crystal & space group & case & observed & theory & remark & result \\
\hline
half-Heusler LiZnN & - & ε$_{biax}$ = +1.6% in the (110) plane & unstrained LiZnN (F-43m): volume = 9.67 Å³/atom (diffraction) & PBEsol & - & cell volume per atom 9.8 Å³ per atom \\
ScGe2SbSe5 & P3m1 & - & - & PBE & doubtful & CBM effective mass 0.58 m_0 \\
VPtTe4 & P2/m & - & - & LDA & doubtful: it includes the strain energy of another functional's geometry & E$_f$ -0.22 eV atom⁻¹ \\
CaMn$_2$Sb$_2$ & P-3m1 & ε$_{biax}$ = -2.4% in the (0001) plane & - & r²SCAN & - & cell volume per atom 25.6 Å³ per atom \\
SrCaO2 & R-3m & - & - & MACE-MPA-0 (machine-learned potential) & - & E$_f$ -2.95 eV atom⁻¹ \\
Ge$_2$Au$_2$Te$_5$ & P3m1 & - & - & PET-OMat-S (machine-learned potential) & doubtful: it includes the strain energy of another functional's geometry & energy relative to the P-3m1 ordering with 29% unlike pairs 16.22 meV/atom \\
Mg$_2$Cu$_5$ & I4/mmm & ε$_{biax}$ = -1.5% in the (001) plane & - & PET-MAD-S 1.6 (machine-learned potential) & - & ΔE vs. the undeformed cell 1.344 meV/atom; average in-plane stress (tensile positive) -1.031 GPa \\
V$_2$ReRu & Fm-3m & - & - & PBE & - & ρ$_{calc}$ 11.69 g/cc; average distance from each atom to its closest neighbor 2.618 Å; a 6.046 Å; average V-site bond length (8 nearest neighbors) 2.618 Å \\